- P5 Sb3 Sc10 Te2 (space group Amm2, No. 38): MACE-MPA-0 (machine-learned potential) (remark: without LO-TO splitting) highest optical phonon frequency at Γ 334 cm-1
- Ag5 Cu4 (space group I4/mmm, No. 139): EAM (force field) (remark: without LO-TO splitting) highest optical phonon frequency at Γ 225 cm-1
- Ir1 Pd5 (space group C2/m, No. 12): PET-OMat-S (machine-learned potential) (remark: without LO-TO splitting) highest optical phonon frequency at Γ 215 cm-1
- TiPt2Al (space group P4/mmm): rev-vdW-DF2 (remark: without LO-TO splitting) highest optical phonon frequency at Γ 332 cm-1
- Al7As3Sb4 (space group R3): PET-MAD-S 1.6 (machine-learned potential) (remark: without LO-TO splitting) highest optical phonon frequency at Γ 337 cm-1
- Al1 Bi1 La2 O6 (space group I4/m, No. 87): MACE-MPA-0+D3(BJ) (machine-learned potential) (remark: without LO-TO splitting) highest optical phonon frequency at Γ 679 cm-1
- C2H3AuClN (space group P21/m), at 0.5 GPa: SevenNet-l3i5+D3(BJ) (machine-learned potential) (remark: without LO-TO splitting) highest optical phonon frequency at Γ 3028 cm-1
- Ga1 Hf1 N4 Zr2 (space group P2/m, No. 10): r²SCAN (remark: without LO-TO splitting) highest optical phonon frequency at Γ 582 cm-1
- Ag1 Co4 Ti5 (space group P4/mmm, No. 123): EAM (force field) (remark: doubtful: it relaxed to a cell whose proportions differ from the given one's by over 8%; without LO-TO splitting) highest optical phonon frequency at Γ 296 cm-1
- ordered BiOCl0.5Br0.5, ultrathin sheet, biaxially strained in plane by +2%: PBEsol (remark: without LO-TO splitting) highest optical phonon frequency at Γ 501 cm-1
- Hf1 O4 Si1 (space group Cmmm, No. 65), at the lattice parameters of TiSiO4: PBEsol (remark: without LO-TO splitting) highest optical phonon frequency at Γ 982 cm-1 [observed: unstrained Hf1 O4 Si1 (I41/amd): highest zone-centre phonon 1018 cm⁻¹ (Raman spectroscopy)]
- Ni5 Ru1 Si6 (space group Pmm2, No. 25): PBEsol (remark: without LO-TO splitting) highest optical phonon frequency at Γ 428 cm-1
- C26H26S2 (space group P-1): SevenNet-0+D3(BJ) (machine-learned potential) (remark: doubtful: it relaxed to a cell whose proportions differ from the given one's by over 8%; without LO-TO splitting) highest optical phonon frequency at Γ 3155 cm-1
- Mg2Y6N (space group Fm-3m): PET-MAD-S 1.6 (machine-learned potential) (remark: without LO-TO splitting) highest optical phonon frequency at Γ 392 cm-1
- ordered Sn1.5SiGe0.5N4 (space group Cm, No. 8), 2.5 GPa: r²SCAN (remark: without LO-TO splitting) highest optical phonon frequency at Γ 903 cm-1
- ordered Ta0.5Nb0.5Pd2 (space group Cmmm, No. 65): MACE-MPA-0 (machine-learned potential) (remark: without LO-TO splitting) highest optical phonon frequency at Γ 203 cm-1
- Ag1 Al4 Au3 O8 (space group R-3m, No. 166): PBEsol (remark: without LO-TO splitting) highest optical phonon frequency at Γ 698 cm-1
- Fe1 O3 Y1 (space group P4mm, No. 99): MACE-MPA-0 (machine-learned potential) (remark: not the ground state; without LO-TO splitting) highest optical phonon frequency at Γ 609 cm-1
- Cu1 Sn1 Sr1 (space group P6_3/mmc, No. 194): HSE06 (remark: without LO-TO splitting) highest optical phonon frequency at Γ 193 cm-1
- NaBiZr2O6 (space group C2/m): PBEsol (remark: without LO-TO splitting) highest optical phonon frequency at Γ 746 cm-1
- Sc2CuC2 (space group C2/m): PET-OMat-S (machine-learned potential) (remark: doubtful: it relaxed to a cell whose proportions differ from the given one's by over 8%; without LO-TO splitting) highest optical phonon frequency at Γ 616 cm-1
- InGa2NAs2 (space group Imm2): MACE-MPA-0 (machine-learned potential) (remark: without LO-TO splitting) highest optical phonon frequency at Γ 398 cm-1
- Ag4 La3 Pd4 (space group Immm, No. 71): PBEsol (remark: without LO-TO splitting) highest optical phonon frequency at Γ 196 cm-1
- Fe1 Ga5 Nb1 (space group P4/mmm, No. 123): PET-OMat-S (machine-learned potential) (remark: without LO-TO splitting) highest optical phonon frequency at Γ 291 cm-1
- V2Fe3Al (space group P4/mmm): PBEsol (remark: without LO-TO splitting) highest optical phonon frequency at Γ 389 cm-1
- orthoenstatite-type MgGeO3, -0.75% (001) biaxial strain: HSE06 (remark: without LO-TO splitting) highest optical phonon frequency at Γ 934 cm-1 [observed: unstrained MgGeO3 (Pbca): highest zone-centre phonon 903 cm⁻¹ (powder, micro-Raman spectroscopy)]
- Ag3 As1 Ca3 P2 (space group P-6, No. 174): LDA (remark: without LO-TO splitting) highest optical phonon frequency at Γ 273 cm-1
- Hg1 S5 Se1 Zn5 (space group P3m1, No. 156): Stillinger-Weber (force field) (remark: without LO-TO splitting) highest optical phonon frequency at Γ 459 cm-1
- Hf3 N6 W1 Zr2 (space group P3m1, No. 156): PET-OMAD-S (machine-learned potential) (remark: without LO-TO splitting) highest optical phonon frequency at Γ 623 cm-1
- ScHfNi4Al2 (space group P-6m2): HSEsol (remark: without LO-TO splitting) highest optical phonon frequency at Γ 363 cm-1
- Ni1 Ru3 (space group Imm2, No. 44): SevenNet-0 (machine-learned potential) (remark: without LO-TO splitting) highest optical phonon frequency at Γ 268 cm-1
- In1 Ni4 Si3 Y2 (space group P-4m2, No. 115): SevenNet-l3i5 (machine-learned potential) (remark: without LO-TO splitting) highest optical phonon frequency at Γ 373 cm-1